Simulation summary

formula  symmetry  system  observed  functional  remark  calculated band gap [eV]
PrNi2Bi2  P4/nmm  -  -  r2SCAN+rVV10  4f levels left out  0.0
YSb3Te6  P21/m  -  -  G0W0 with spin-orbit coupling  -  0.6
Mn4GaAl  C2/m  spin polarization neglected  -  r2SCAN meta-GGA  -  0.0
CsCdAuS2  Cmme  -  CsCdAuS2 (orthorhombic): band gap 3.06 eV  evGW0  -  3.8
Cu3Nb2O8  P-1  -  Cu3Nb2O8 (P-1): band gap 2.5 eV (film, 145 nm, 295 K, UV-vis absorption edge)  HSE06 hybrid DFT  -  3.3
Y11PdF36  P1  -  -  HSE06 hybrid DFT  -  3.2
CsTi2OSe2  P4/mmm  -  -  r2SCAN meta-GGA  -  0.0
Cu2ZnGeSe2S2  C2  -  Cu2ZnGeSe2S2 (alloy, I-4): band gap 1.69 eV (film, external quantum efficiency edge)  HSE06 hybrid DFT  -  1.5
ZnCN2  R-3m  -  ZnCN2 (I-42d): band gap 4.32 eV (indirect gap)  HSE06 hybrid DFT  -  3.4
GeSb4Se7  P-3m1  -  -  HSE06 hybrid DFT  -  0.4
ScIn2S4  Imma  -  -  HSE06 with spin-orbit coupling  -  0.0
cubic CdO2  -  -  -  evGW0  -  3.8
MgMo3S4  P-1  -  -  DD-RSH-CAM with spin-orbit coupling  -  1.8
Ag2CdIn2S5  I-42d  -  -  DD-r2SCANH with spin-orbit coupling  -  1.8
BaCu2O2  I41/amd  -  -  r2SCAN meta-GGA  -  1.6
BaSrInSbO6  F-43m  -  -  r2SCAN+rVV10  -  2.0
Rb2SnAs2Se6  P-3  -  -  HSE06 hybrid DFT  -  1.2
SrCaInN  Cmcm  -  -  HSE06 hybrid DFT  -  0.0
K2TeOF4  Cmcm  -  -  HSE06 hybrid DFT  -  6.4
Hg3In2Se3S3  R3  -  -  G0W0 with spin-orbit coupling  -  1.2
Be15MnS16  I-43m  -  -  HSE06 hybrid DFT  -  3.6
Ca7MgPd8Te8O48  P-3  -  -  r2SCANh  -  3.2
BiCuSe2  Pnma  -  -  HSE06 hybrid DFT  -  1.0
Na3ReN3  P21/c  -  -  r2SCAN meta-GGA  -  2.1